Lu2Pt5Si2 [P4/mmm] | r2SCAN meta-GGA | density of states within about 0.2 eV of the Fermi level 0.321 states/eV per atom | shear modulus (Hill average) 65.12 GPa | Young's modulus (Hill average) 174.4 GPa | elastic constant C11 244.7 GPa | elastic constant C12 123.9 GPa | elastic constant C13 153.8 GPa
CoPdNi2Si4 [Pm], -1.5% biaxial strain in the (001) plane | GFN1-xTB (tight binding) | energy relative to the unstrained cell 3.481 meV/atom | mean in-plane stress, positive in tension -2.620 GPa
CuInSe2 [R-3m], +3% biaxial strain in the (0001) plane | HISS | volume 21.1 Å³ per atom; vs observed: unstrained CuInSe2 (I-42d): volume 24.26 Å³/atom (diffraction)
Pd10CdGaAs2 [Pmmm], under biaxial strain of +1% in the (100) plane | r2SCAN meta-GGA | volume 16.0 Å³ per atom